Simulation summary

formula & space group & case & lab value & method & remark & maximum zone-center phonon frequency (no LO-TO splitting) [cm-1] \\
\hline
TaRu3 & P63/mmc & - & - & PBEsol & without LO-TO splitting & 230 \\
tetragonal CaAlAs & I4/mmm & - & - & r2SCAN & without LO-TO splitting & 262 \\
monoclinic Cu₂ZnGeTe₃S & Cm & - & - & PBEsol & without LO-TO splitting & 304 \\
tetragonal Li₈Al & I4/mmm & - & - & PBEsol & without LO-TO splitting & 343 \\
rhombohedral MnSiO₃ & R-3 & (0001) in-plane biaxial strain of +1.6% & - & r2SCAN & without LO-TO splitting & 776 \\
tetragonal Zn₄SeTe₃ & P4/mmm & - & - & r2SCAN & without LO-TO splitting & 154 \\
triclinic CuAgS₄O₁₀ & P-1 & - & - & MACE-MPA-0+D3(BJ) (machine-learned potential) & without LO-TO splitting & 961 \\
trigonal Sn₃Se₄Te₂ & P-3m1 & +1.6% [11-20] uniaxial strain, lateral dimensions fixed & - & rVV10 & without LO-TO splitting & 201 \\
rhombohedral Pb₃Sn₂S₄Se & R3m & (0001) in-plane biaxial strain of -0.8% & - & PBEsol & without LO-TO splitting & 233 \\
rhombohedral MgLa₂VO₆ & R-3 & - & - & PET-OMat-S (machine-learned potential) & without LO-TO splitting & 684 \\
K2PtSe2 & Immm & +0.75% shear strain between [100] and [010] & - & PBEsol & without LO-TO splitting & 220 \\
Hf3ZrCN3 & Pm-3m & - & - & SevenNet-l3i5 (machine-learned potential) & without LO-TO splitting & 539 \\
orthorhombic TaVGa & Imma & (100) in-plane biaxial strain of -0.5% & - & HSE06 & without LO-TO splitting & 411 \\
triclinic Cu₂InScSe₃S & P1 & - & - & HSE06 & without LO-TO splitting & 344 \\
monoclinic Li₂PbGeS₃Se & Cm & (010) in-plane biaxial strain of -2% & - & r2SCAN & without LO-TO splitting & 395 \\
hexagonal IrRu₃ & P6₃/mmc & - & - & SevenNet-l3i5 (machine-learned potential) & without LO-TO splitting & 219 \\
rhombohedral Zn₂SeTe & R-3m & - & - & r2SCAN & without LO-TO splitting & 169 \\
Ti4RhPd & P4/mmm & - & - & PBEsol & without LO-TO splitting & 326 \\
orthorhombic ZnHg₃Te₄ & Amm2 & - & - & r2SCAN & without LO-TO splitting & 158 \\
zinc-blende SiGe & - & (110) in-plane biaxial strain of +2.4% & Si0.5Ge0.5 (diamond-type random alloy, Fd-3m): highest zone-centre phonon 490 cm⁻¹ (film, 300 K, Raman scattering) & PBEsol & without LO-TO splitting & 396 \\
tetragonal YSc₂InN₄ & P4/mmm & (001) in-plane biaxial strain of +2% & - & SOGGA & without LO-TO splitting & 539 \\
trigonal Ti₂S₂SeTe & P3m1 & - & - & rVV10 & without LO-TO splitting & 343 \\
Mg2Cd4S3Se3 & P3m1 & at 1.5 GPa & - & r2SCAN & without LO-TO splitting & 378 \\
trigonal Pb₂In₂STe₄ & P-3m1 & - & - & LDA & without LO-TO splitting & 193 \\
orthorhombic CdMg₂SeTe₂ & C222 & - & - & SevenNet-l3i5 (machine-learned potential) & without LO-TO splitting & 270 \\
monoclinic ScBiO₃ & Cc & - & - & r2SCAN & without LO-TO splitting & 662 \\
rhombohedral Sc₂Co₃Ga & R-3m & under 10 GPa & - & optPBE-vdW & without LO-TO splitting & 378 \\
tetragonal TiV₃Ru₄ & P4/mmm & - & - & PBEsol & without LO-TO splitting & 285 \\
Sc4GaAs5 & Imm2 & on the lattice of In4GaAs5 & - & r2SCAN & without LO-TO splitting & 285 \\
cubic K₂NbRuO₆ & Fm-3m & - & - & SevenNet-0 (machine-learned potential) & without LO-TO splitting & 811 \\
tetragonal TaSi₅Mo₂Ru₄ & I4/mmm & - & - & PBEsol & without LO-TO splitting & 369 \\
orthorhombic TaW₄Ti & Cmm2 & - & - & MACE-MPA-0 (machine-learned potential) & without LO-TO splitting & 196 \\